r2SCAN gives Ba2InGaO5 (Imma) a magnetic moment of 0.00 μB/atom. r2SCAN+U gives CrGd3O6 (R-3) a calculated least direct gap of 3.43 eV. r2SCAN+rVV10 predicts that Fe5Na2O11Pb2 (P1) has a magnetic moment of 0.20 μB/atom. r2SCAN+rVV10 predicts that AlHSe (P-1) has a volume of 16.8 Å³/atom. r2SCAN+rVV10 gives EuSiSe3 (P21) a density of 4.97 g/cm³, an energy above competing phases of 63 meV/atom and a cohesive energy of 4.25 eV/atom. r2SCAN+rVV10 gives ordered HfI1.5Br0.5 (P21/m) a formation energy of -0.94 eV/atom. r2SCAN gives KBaNbO4 (C2/m) an electronic permittivity by r2SCAN of 3.07. r2SCAN gives 6R-CaGe2 a magnetic moment of 0.00 μB/atom. r2SCAN+rVV10 gives AsCs3 (P63/m) a volume of 50.8 Å³/atom. In the lab, AsCs3 (P63cm) shows a volume of 46.77 Å³/atom (293 K, diffraction). r2SCAN gives Cs3Mo2Br9 (R3m) a largest atomic moment of 1.97 μB and a magnetisation of 0.00 T. r2SCAN+rVV10 gives FHfKO2 (P4/mmm) a formation energy of -3.39 eV/atom. r2SCAN+U predicts that LiMnCl3 (P6322) has a largest atomic moment of 4.52 μB, a magnetisation of 0.00 T and a lead of parallel spins over the best other order of -22 meV per magnetic atom. PBE predicts that RhBe4Ga (F-43m) has a shear modulus of 119 GPa and a Young's modulus of 287 GPa. r2SCAN gives Li3MgB2C2 (P3m1) a magnetic moment of 0.00 μB/atom. r2SCAN predicts that FeMnS4Tl2 (C2) (remark: the magnetic order is undecided) has a magnetic moment of 0.00 μB/atom. r2SCAN gives Ni3Si (Pm-3m) a formation energy of -0.44 eV/atom. When it is measured, the formation enthalpy is -149 kJ/mol (298 K). PBE gives B6CaNb2 (P6/mmm) a magnetic moment of 0.00 μB/atom. vdW-DF-cx predicts that rhombohedral O3PbZr (R3m) has a density of 7.90 g/cm³ and an energy above competing phases of 18 meV/atom. Experiment gives O3PbZr (Pbam) a density of 8.3 g/cm³. PBE gives Rb2AgVO4 (Fddd) a magnetic moment of 0.00 μB/atom. r2SCAN+rVV10 predicts that Ti3TaC3O2 (P3m1) has a volume of 10.8 Å³/atom. HSE06 gives Fe2GaMoO6 (R3) a volume of 10.3 Å³/atom. r2SCAN predicts that CeMg8C (P4/nmm) has a volume of 21.7 Å³/atom. r2SCAN gives NbVC2 (I41/amd) (no spin) a bulk modulus of 309 GPa. r2SCAN predicts that B2Ta (P-6m2) has a density of 11.23 g/cm³, a cohesive energy of 7.35 eV/atom and a states at Fermi level of 0.35 per eV per atom. Experiment gives B2Ta (P6/mmm) a density of 12.6 g/cm³ (298 K) and a cohesive energy of 502.9 kcal/mol (derived from formation enthalpy at 298 K). G0W0 with spin-orbit coupling gives AuCl4Rb (C2/c) a calculated band gap of 4.38 eV. Experiment gives it an optical gap of 2.37 eV (layered ABX4 type, monoclinic, powder absorption spectroscopy). r2SCAN+U predicts that betaII-CoLi2O4Si has a density of 3.38 g/cm³ and an energy above competing phases of -31 meV/atom. r2SCAN gives B4IrW4 (C2/m) a bulk modulus of 353 GPa. HSE06 predicts that Na2NiS2 (Cmc21) has a calculated band gap of 2.40 eV. r2SCAN+rVV10 fit to orders, Monte Carlo gives Mg3NiO4 (Pm-3m) (transition: Néel) a Néel temperature by the fit to orders of 525 K. r2SCAN+rVV10 gives AuHfRbTe3 (P-1) a shear modulus of 16 GPa and a Young's modulus of 39 GPa. r2SCAN+U predicts that CoMnO3 (R-3) has a density of 5.55 g/cm³. HSE06 predicts that Li2Ni2O6Te (Cm) has a calculated least direct gap of 4.27 eV and a density of 4.87 g/cm³.